DFT (r2SCAN) gives VTaO₄ (I4₁md, no. 109) a G-modulus of 108 GPa and a Young's modulus E of 280 GPa.
HSE06, as a correction to r²SCAN+rVV10 gives the (11-20) surface of ilmenite-type ZnSnO3 (R-3) a HSE06 ionization potential of 8.91 eV and an electron affinity χ calculated with HSE06 of 5.51 eV.
DD-r²SCANH with spin-orbit coupling gives La4Ti3O12 (R-3) a theoretical bandgap of 5.0 eV. As measured, it has a band gap of 3.9 eV (powder, diffuse reflectance).
DFT (r2SCAN) gives Pd₂CoLa₆ (P2₁/c, no. 14) (remark: the magnetic order is undecided) a net magnetization of 0.1 Bohr magnetons per atom.
HSE06+D3 predicts that SnIn₂CdP₄ (I-42m, no. 121) has a formation energy per atom of -0.2 eV/atom.
DFT (r2SCAN) gives the Rh₂BaP₂(105) surface (I4/mmm, no. 139) a work function of 2.9 eV.
r²SCAN+U ΔSCF, scaled to measurement gives Ta₂Sr₃O₈ (C2/c, no. 15) an est. first 4f-to-5d transition energy of Ce(III) in absorption of 3.12 eV.
the study of doping limits (r²SCAN, against HSE06's band edges) predicts that CuAg₂SbO₄ (P1, no. 1) has an n-type doping limit below the conduction band minimum of 0.06 eV.
r²SCAN+rVV10 predicts that YKS₂ (R-3m, no. 166) has a volumetric mass density of 3.13 g cm⁻³, an energy above the lowest-energy combination of other phases of -213 meV/atom and an atomisation energy per atom of 5.06 eV/atom.
DFT (r2SCAN) gives Feᵢ in Al₆MgO₁₀ (Cm, no. 8) a volume change on inserting one Fe atom of 13.3 Å3 and a change in total magnetic moment of the cell on adding one Fe atom of 3.01 μ_B.
HSE06+D3 predicts that Cu₂BaS₂ (Pnma, no. 62) has a theoretical bandgap of 2.0 eV. In experiments on it, the band gap is 2.3 eV (α).
hybrid DFT (HSE06) gives KSCN (Pnma, no. 62) a theoretical Eg (direct) of 5.37 eV.
DFT (r2SCAN) gives the Pb₃Li(001) surface (I4/mmm, no. 139) a γ_surf of 0.3 J m-2.
DFT (r2SCAN) predicts that the (114) surface of Pd7In (I4/mmm) has an Ead (intact H₂S, r2SCAN) of -0.86 eV.
DFT (r2SCAN) gives Pt₉Zr₂Hf (P4/mmm, no. 123) a mean atomic volume of 16 Å^3/atom.
DFT (r2SCAN) predicts that scheelite-type VYO₄ has a formation energy per atom of -3.3 eV/atom.
RPBE predicts that the Pb₂Fe(110) surface (I4/mcm, no. 140) has a hydrogen adsorption energy calculated with the RPBE functional of -0.319 eV.
hybrid DFT (HSE06) predicts that ErSeI (Pmmn, no. 59) (remark: 4f levels left out) has a theoretical Eg (direct) of 3.06 eV.
r²SCAN+rVV10 predicts that Ni₂₃Zr₆ (Fm-3m, no. 225) has a G-modulus of 88 GPa and a Young's modulus E of 230 GPa.
DFT (r2SCAN) gives the (10-1) surface of Ba7MgW8O32 (P1) a γ_surf of 0.5 J m-2.
r²SCAN+rVV10 gives BeTa₂ (I4/mcm, no. 140) a bulk modulus B of 200 GPa.
DFT (r2SCAN) gives the ordered Sr₀.₅Ca₀.₅Al₂O₄(100) surface (P2₁, no. 4) a γ_surf of 1.3 J m-2.
hybrid DFT (HSE06) predicts that Nb₂CaO₆ (Pm-3, no. 200) has a net magnetization of 0.0 Bohr magnetons per atom.
DFT (r2SCAN) gives In₁₅Ir₃₂SiB₃₂ (C2/m, no. 12) a mean atomic volume of 13 Å^3/atom.
r²SCAN+rVV10 gives CdAg₄Ge₂S₇ (Cc, no. 9) a mean atomic volume of 22 Å^3/atom. In the lab, it shows a volume of 22.37 Å³/atom (diffraction).
r²SCAN0 gives Sr23CaHf4O32 (Cmmm) a theoretical bandgap of 6.2 eV.
G₀W₀@r²SCAN, with spin-orbit coupling where it matters, at 300 K gives YCuW2O8 (P2/c) (start: r²SCAN, carriers: electrons) a G0W0 electron density-of-states effective mass of 3.61 m₀.
DFT (r2SCAN) gives Sᵢ in Mo₃Si₄ (I4/mmm, no. 139) a volume change on inserting one S atom of 21.2 Å3 and a change in total magnetic moment of the cell on adding one S atom of 0.00 μ_B.
band alignment in G0W0 (on r²SCAN's bands) gives the SrBePO₄F(10-2) surface (P2₁/c, no. 14) a G0W0 ionization potential of the most stable surface of 9.38 eV and an electron affinity χ of the lowest-energy surface from G_0W_0 of -0.36 eV.
DFT (r2SCAN) predicts that Sn₃Zr₅Se (P6₃/mcm, no. 193) has a formation energy per atom of -0.9 eV/atom.
the study of a defect in HSE06 (with r²SCAN's lattice and size correction) predicts that Sc_Ba in Ti₃Ba₂O₈ (C2/m, no. 12) has a donor ionisation energy EC − ED calculated with HSE06 of 0.72 eV and a HSE06 depth of the defect's deepest level from the nearer band edge of 0.72 eV.
r²SCAN+rVV10 gives the (10-12) surface of Dy3CuSnSe7 (P63) a γ_surf of 0.7 J m-2.